Calculated properties

Compound; Symmetry; Case; Theory; Remark; Result; expt.
HfGe2SiO8; Pm, no. 6; -; r²SCAN; -; electron effective mass m* 0.46 mₑ; -
SnSi4C5; P3m1, no. 156; -; PBE+D3; doubtful: it includes the strain energy of another functional's geometry; formation energy from the elements 0.06 eV per atom; -
GaSb; -; (110)-oriented surface, 12.8 Å thick layer; DFT-LDA; -; E_vac − E_VBM 4.65 eV; ionisation energy 4.91 eV ((110) face)
InAl3O6; R3; N substituting for O (3-fold site), 16.7% N; DFT-LDA; -; "net spin magnetic moment per cell 1 Bohr magnetons; maximum local spin moment 0.554 Bohr magnetons"; -
In3P2As; P3m1, no. 156; neutral In monovacancy (next to 4 P), 24-atom cell, chemical potentials of the pure elements; GGA-PBEsol; doubtful; ΔEf 3.95 eV; -
Sb2OS2; P4/nmm, no. 129; 2D sheet, 1 monolayer; PBE+D3(BJ); -; "mean NN distance 2.419 Å; vertical height h between the lowest and highest atoms 10.45 Å; a 3.826 Å"; -
zinc-blende MgO; -; (110)-oriented surface, 9.8 Å thick layer; HSE06@PBE; -; calculated VBM–CBM gap 4.44 eV; bulk MgO (rock-salt, Fm-3m): band gap 8.0 eV (approximate value)
CSi7; Cm, no. 8; (010)-oriented surface, 7.3 Å thick layer; r²SCAN; -; E_vac − EF 5.01 eV; -
Sn4S7Se; Pm, no. 6; As dopant on a S site (site 7 of 7), sublattice concentration 1/14; PBE+D3(BJ); doubtful; net spin magnetic moment per cell 0.997 Bohr magnetons; -
Ga3Zr; C2/m, no. 12; -; r²SCAN; -; N(E) within ~0.4 eV of EF 0.224 states/eV per atom; -
InSbTe3; -; 2D sheet; GGA-PBEsol; doubtful; CBM depth below vacuum 4.95 eV; -
Mg4Zn2S3Te3; Cm; -; r²SCAN; -; "calculated density 3.690 g/cc; mean NN distance 2.480 Å; a 7.306 Å; b-axis length 12.66 Å; cell length c 6.878 Å; angle between the a and c axes of the conventional cell 90.18 degrees"; -
TiNbN2; P3m1, no. 156; (11-20)-oriented surface, 9.6 Å thick layer; GGA-PBE; -; N(E) within ~0.2 eV of EF 0.545 states/eV per atom; -
NbTaC; P3m1, no. 156; (11-20)-oriented surface, 7.8 Å thick layer; optB88-vdW; -; N(E) within ~0.2 eV of EF 0.650 states/eV per atom; -
ZnSe; -; (110) slab, thickness: approx. 8 Å; HSE; -; E_vac − E_VBM 6.33 eV; -
B2 FeRh; Pm-3m; -; GGA-PBE; -; "N(E) within ~0.2 eV of EF 1.018 states/eV per atom; Fermi velocity averaged over the Fermi surface 2.985 10⁵ m/s; spin polarisation near the Fermi level -79.51 %; maximum local spin moment 3.169 Bohr magnetons"; ordered moment 3.2 μB (CsCl type, for Fe, ferromagnetic phase, above transition, neutron diffraction)
WCu2P2Cl2; -; neutral Cl monovacancy in a sheet, 28-atom cell, chemical potentials of the pure elements; PET-OMat-S (machine-learned potential); doubtful: it relaxed to a cell whose proportions differ from the given one's by over 8%; ΔEf 2.67 eV; -
Ga4InAs5; I-4, no. 82; (100)-oriented surface, 13.7 Å thick layer; GGA-PBEsol; -; CBM depth below vacuum 4.25 eV; -
TiHfN2; P4/mmm, no. 123; -; r²SCAN; -; average volume per atom 10.7 A^3/atom; -
NaLiGa2Te4; I-4; (100) surface, 6.8 Å film; GGA-PBEsol; -; E_vac − E_VBM 5.13 eV; -
AlGaAsSb; P3m1, no. 156; Ge dopant on a Sb site, ε_biaxial = -2%, strain plane (0001) in the ordered-cell basis, doping level 1/9; PET-MAD-S 1.6+D3(BJ) (machine-learned potential); -; substitution energy E_sub 0.36 eV; -
AlGa2InO6; R3, no. 146; neutral In monovacancy, 40-atom cell, chemical potentials of the pure elements; GGA-PBEsol; -; ΔEf 7.96 eV; -
SnPbS3; -; 2D sheet; rev-vdW-DF2; doubtful; E_vac − E_VBM 6.67 eV; -
CuPd3; I4/mmm, no. 139; neutral Pd monovacancy (site 1 of 2), 32-atom simulation cell, Pd-rich chemical potentials; PET-MAD-S 1.6 (machine-learned potential); -; ΔEf 1.35 eV; -